Simulation summary

delafossite CuScO2 [R-3m], at 6 GPa
functional: LAK
cell volume per atom: 13 Å³ per atom
expt.: CuScO2 (R-3m) at ambient pressure: volume 12.75 Å³/atom (diffraction)

B12 C2 Ge1 [Cm], -2.4% [001] uniaxial strain
functional: PBEsol
electron effective mass m*: 0.45 mₑ

indium monotelluride [C2/m], (001) in-plane biaxial strain of -3%
functional: LDA
remark: doubtful: the gap is so narrow that the bands may be crossed or inverted
calculated min. direct gap: 0.237 eV
expt.: unstrained InTe (tetragonal TlSe-type, I4/mcm): band gap 0.4 eV (77 K, scanning tunnelling spectroscopy)

cubic perovskite CaVO3, under 12 GPa pressure
functional: PBE
remark: doubtful
net magnetic moment μ: 0.1 μB/atom

ordered HgS0.5Te0.5 [P3m1]
functional: Stillinger-Weber (force field)
compression modulus: 51 GPa

lead tin hafnium oxide Pb2SnHfO6 [R3m], -4.5% strain along [11-20], no Poisson relaxation
functional: PBE
calculated min. direct gap: 2.914 eV

Ga1 S1 Sb1 Te2 [R3m]
functional: PBE+D3(BJ)
mean density of states in a window of roughly ±0.2 eV centred on E_F: 0.355 states/eV per atom

As1 Br1 Hg2 [P3m1]
functional: PBE
mean density of states in a window of roughly ±0.2 eV centred on E_F: 0.148 states/eV per atom